Simulation summary

HISS run on NbC (niobium carbide) (space group F-43m) finished: V/N = 14 Å³/atom; vs experimental value: NbC (Fm-3m): volume 11.16 Å³/atom (diffraction)
DFT-r2SCAN run on Ga4PAs3 (space group Amm2) finished: V/N = 22 Å³/atom
MACE-MPA-0 (machine-learned potential) run on WAs (tungsten arsenide) (space group P4/nmm) finished: V/N = 16 Å³/atom
DFT-r2SCAN run on TiAlB4 (titanium aluminum boride) (space group P6/mmm), -3% equibiaxial strain in (11-20) finished: V/N = 8 Å³/atom